First-principles data

PBE predicts that NaBaTiBiO6 (F-43m) has an electron band mass of 0.34 m₀.
revPBE gives trigonal ZnTe (P3m1, trigonal) an electron band mass of 0.09 m₀. As measured, ZnTe (F-43m) has an electron mass of 0.13 m_e.
GLLB-SC gives NaPF6 (Fm-3m) an electron band mass of 0.86 m₀.
BLYP gives Ruddlesden-Popper Sr₂ZrO₄ (I4/mmm, tetragonal) (-1.5% (001) biaxial strain) (remark: doubtful) an electron band mass of 0.54 m₀.
PBEsol predicts that rhombohedral Al4C3 (R-3m) has an electron band mass of 0.34 m₀.
r2SCAN predicts that orthorhombic LaZrNO₂ (Pmma, orthorhombic) has an electron band mass of 0.56 m₀.
PBE predicts that monoclinic Ge₃Si₃N₈ (Pm, monoclinic) (-1% (001) biaxial strain) has an electron band mass of 0.37 m₀.
revTPSS predicts that Pb3SSeTe (Cm) (remark: doubtful) has an electron band mass of 0.23 m₀.